Simulation summary

compound; space group; case; measured; theory; remark; result
InHg2KSe4; I222, #23; -; -; r2SCAN; -; "lattice parameter along the a axis 6.962 Å; lattice constant b 8.224 Å; lattice constant c 8.793 Å; mass density 5.746 g/cc; avg. NN distance r_NN 2.636 Å; shortest bond length from Se to its first coordination sphere 2.480 Å"
KICl; Cm, #8; -; -; PBEsol; -; "lattice parameter along the a axis 22.94 Å; lattice constant b 4.524 Å; lattice constant c 4.563 Å; mass density 2.827 g/cc; avg. NN distance r_NN 2.906 Å; cell angle beta (conventional cell) 91.41 deg"
Sn2PbSrO6; R3, #146; +1.6% strain applied along the [0001] axis; -; r2SCAN; -; "lattice parameter along the a axis 5.557 Å; lattice constant c 17.13 Å; mass density 6.830 g/cc; avg. NN distance r_NN 2.133 Å; shortest bond length from Pb to its first coordination sphere 2.340 Å; distance from lead to the furthest atom in its first coordination sphere 2.340 Å"
Pt2Zr2Ca; I4/mmm, #139; -; -; r2SCAN; -; "lattice parameter along the a axis 4.652 Å; lattice constant c 10.66 Å; mass density 8.820 g/cc; avg. NN distance r_NN 2.831 Å"
ordered CdS0.6Se0.4; I-4m2, #119; +1% strain applied along the [001] axis; -; HSE06; -; "lattice parameter along the a axis 4.219 Å; lattice constant c 30.21 Å; mass density 5.041 g/cc; avg. NN distance r_NN 2.586 Å; shortest bond length from Cd to its first coordination sphere 2.559 Å; distance from cadmium to the furthest atom in its first coordination sphere 2.648 Å"
Zn2SeTe; P3m1; -; -; r2SCAN; -; "lattice parameter along the a axis 4.160 Å; lattice constant c 6.841 Å; mass density 5.464 g/cc; avg. NN distance r_NN 2.506 Å; shortest interatomic distance involving Zn 2.456 Å"
AgY; Pm-3m, #221; -; a = 3.62 Å (CsCl type, 298 K); r2SCAN; -; "lattice parameter along the a axis 3.625 Å; mass density 6.861 g/cc; avg. NN distance r_NN 3.139 Å"
L12 Ni3Ge; -; under biaxial strain of -4.5% in the (111) plane; unstrained Ni3Ge (Cu3Au type, Pm-3m): a = 3.556 Å; r2SCAN; -; "lattice parameter along the a axis 3.470 Å; mass density 9.931 g/cc; avg. NN distance r_NN 2.386 Å; shortest bond length from Ni to its first coordination sphere 2.386 Å; distance from nickel to the furthest atom in its first coordination sphere 2.519 Å; lattice strain perpendicular to the (111) planes 3.434 %"
RhNb; P2/m, #10; pressurized to 3 GPa; -; r2SCAN; -; "lattice parameter along the a axis 4.845 Å; lattice constant b 2.827 Å; lattice constant c 6.991 Å; mass density 10.50 g/cc; avg. NN distance r_NN 2.730 Å; shortest bond length from Rh to its first coordination sphere 2.722 Å"
AlInS3; C2/m, #12; -; -; r2SCAN+D3(BJ); -; "lattice parameter along the a axis 12.74 Å; lattice constant b 3.684 Å; lattice constant c 9.877 Å; mass density 3.418 g/cc; avg. NN distance r_NN 2.309 Å; cell angle beta (conventional cell) 94.03 deg"
In2GaAl2As5; R3m; at 1 GPa; -; r2SCAN; -; "lattice parameter along the a axis 4.112 Å; lattice constant c 50.54 Å; mass density 4.901 g/cc; avg. NN distance r_NN 2.488 Å; mean bond length between the As site and its 4 nearest neighbours 2.523 Å"
Sn2PbTe3; Immm, #71; -; -; r2SCAN; -; "lattice parameter along the a axis 4.544 Å; lattice constant b 6.426 Å; lattice constant c 13.64 Å; mass density 6.897 g/cc; avg. NN distance r_NN 3.188 Å"
SnCdPb2Te4; P4mm, #99; under biaxial strain of -2.4% in the (110) plane; -; r2SCAN; -; "lattice parameter along the a axis 4.491 Å; lattice constant c 12.40 Å; mass density 7.677 g/cc; avg. NN distance r_NN 3.025 Å; shortest bond length from Pb to its first coordination sphere 3.110 Å; distance from lead to the furthest atom in its first coordination sphere 3.269 Å"
wolframite-type GaTaO4; P2/c; -; a = 4.594, b = 5.572, c = 4.968 Å (powder XRD, on the paper's own axes); r2SCAN; -; "lattice parameter along the a axis 4.594 Å; lattice constant b 5.575 Å; lattice constant c 4.966 Å; mass density 8.217 g/cc; avg. NN distance r_NN 1.926 Å; cell angle beta (conventional cell) 90.53 deg"
Al8LaMg3; P3m1, #156; -; -; r2SCAN; -; "lattice parameter along the a axis 5.556 Å; lattice constant c 8.762 Å; mass density 3.032 g/cc; avg. NN distance r_NN 2.839 Å"
MoTaSe2Te2; P3m1, #156; under biaxial strain of +0.8% in the (0001) plane; -; r2SCAN+rVV10; -; "lattice parameter along the a axis 3.524 Å; lattice constant c 13.56 Å; mass density 7.861 g/cc; avg. NN distance r_NN 2.637 Å; shortest bond length from Mo to its first coordination sphere 2.569 Å; distance from molybdenum to the furthest atom in its first coordination sphere 2.727 Å"
Al2SeSBr2; P-1, #2; -; -; HSE06+D3; -; "lattice parameter along the a axis 7.503 Å; lattice constant b 7.500 Å; lattice constant c 8.042 Å; mass density 3.114 g/cc; avg. NN distance r_NN 2.283 Å; mean bond length at the Se site for 3-fold coordination 2.432 Å"
CdAg2Se4; I4_1/a, #88; pressurized to 2 GPa; -; r2SCAN; doubtful: the cell's symmetry or starting geometry may have kept it from a lower structure; "lattice parameter along the a axis 6.978 Å; lattice constant c 12.85 Å; mass density 6.837 g/cc; avg. NN distance r_NN 2.537 Å; shortest bond length from Ag to its first coordination sphere 2.493 Å; distance from silver to the furthest atom in its first coordination sphere 2.522 Å"
SnZn2AuSr; I4mm, #107; -; -; r2SCAN; -; "lattice parameter along the a axis 4.482 Å; lattice constant c 11.28 Å; mass density 7.831 g/cc; avg. NN distance r_NN 2.804 Å"
Ru5TaSi4; P4/mmm, #123; -; -; r2SCAN; -; "lattice parameter along the a axis 2.912 Å; lattice constant c 15.31 Å; mass density 10.21 g/cc; avg. NN distance r_NN 2.515 Å; shortest bond length from Si to its first coordination sphere 2.457 Å; distance from silicon to the furthest atom in its first coordination sphere 2.573 Å"
Al2YSc2N5; R3m, #160; under biaxial strain of -1.5% in the (0001) plane; -; HSE06; -; "lattice parameter along the a axis 3.071 Å; lattice constant c 38.30 Å; mass density 4.824 g/cc; avg. NN distance r_NN 2.163 Å; shortest bond length from Al to its first coordination sphere 2.092 Å; distance from aluminum to the furthest atom in its first coordination sphere 2.118 Å"
Al4GaN2P3; I-4m2, #119; under biaxial strain of -2.4% in the (001) plane; -; r2SCAN; -; "lattice parameter along the a axis 3.491 Å; lattice constant c 25.26 Å; mass density 3.221 g/cc; avg. NN distance r_NN 2.103 Å; shortest bond length from Ga to its first coordination sphere 2.274 Å; distance from gallium to the furthest atom in its first coordination sphere 2.274 Å"
KLiSe; P4/nmm; at 4.5 GPa; KLiSe (P4/nmm) at ambient pressure: a = 4.517, c = 7.241 Å (diffraction); PBEsol; -; "lattice parameter along the a axis 4.278 Å; lattice constant c 6.863 Å; mass density 3.305 g/cc; avg. NN distance r_NN 2.739 Å; shortest bond length from Se to its first coordination sphere 2.527 Å; distance from selenium to the furthest atom in its first coordination sphere 2.527 Å"
Mg3ZnO4; Imm2; -; -; r2SCAN; -; "lattice parameter along the a axis 3.475 Å; lattice constant b 8.460 Å; lattice constant c 6.009 Å; mass density 3.803 g/cc; avg. NN distance r_NN 2.002 Å; shortest bond length from Zn to its first coordination sphere 1.996 Å"